Task: estimate the TASK result for full-Heusler MnCo2Al.
Answer: total magnetic moment per atom 1.27 Bohr magnetons per atom
When it is measured, the saturation moment per atom is 1.01 μB (L2_1 Heusler).

Task: estimate the DFT-r2SCAN result for Ca3V2O8 (C2/m) (uniaxial [010] strain of -1.5%).
Answer: cell length a 9.852 angstrom, b-axis length 5.424 angstrom, lattice parameter c 6.909 angstrom, ρ_calc 3.465 g/cc, ⟨d_NN⟩ 1.845 angstrom and minimum distance from V to its nearest neighbors 1.686 angstrom
In the lab, unstrained Ca3V2O8 (II, trigonal, R3c) shows a density of 3.172 g/cm³.

Q: What does MACE-MPA-0 (machine-learned potential) give for LiZn2AlO4 (I-42m)?
A: The wavenumber of the lowest-lying optical phonon at the Brillouin zone centre (negative if imaginary) is 153.3 1/cm.

Task: estimate the DFT-PBEsol result for VSn2 (Fddd).
Answer: volume 19.6 Å³ per atom
When VSn2 (Fddd) is measured, the volume is 20.24 Å³/atom (diffraction).

Task: estimate the DFT-PBEsol result for ordered Ga0.5Al1.5BN3 (P3m1) (under 10 GPa).
Answer: harmonic average of the effective mass of holes over crystal directions 0.860 m_0

Q: What does DFT-r2SCAN give for KGaGeO4 (I-4)?
A: The cell length a is 5.521 angstrom, the lattice parameter c is 22.66 angstrom, the ρ_calc is 3.541 g/cc, the ⟨d_NN⟩ is 1.883 angstrom, the minimum distance from Ge to its nearest neighbors is 1.721 angstrom and the maximum distance from Ge to its first-shell neighbors is 1.804 angstrom.

Q: What does r²SCAN-L give for Ag3O2 (R-3m)?
A: The electronic DOS in a window of about ±0.2 eV centered on the Fermi energy is 0.847 states/eV per atom.

Q: What does MACE-MPA-0+D3(BJ) (machine-learned potential) give for ordered InTe0.5Se0.5 (P-6m2)?
A: The wavenumber of the lowest-lying optical phonon at the Brillouin zone centre (negative if imaginary) is 15.54 1/cm.

Q: What does SCAN give for ordered Sn0.5Ge0.5O2 (Cmmm)?
A: The computed band gap is 1.64 eV.

Task: estimate the DFT-PBEsol result for Ti2Co3Ni2Al3 (P4mm) (remark: doubtful).
Answer: largest local spin magnetic moment μ_spin 0.000 μB

Task: estimate the vdW-DF-C09 result for Zr6GaAl (P-6m2).
Answer: computed band gap 0.00 eV

Q: What does PET-OMat-S (machine-learned potential) give for W5TiNi2 (P-4m2)?
A: The heat of formation is 0.06 eV atom⁻¹.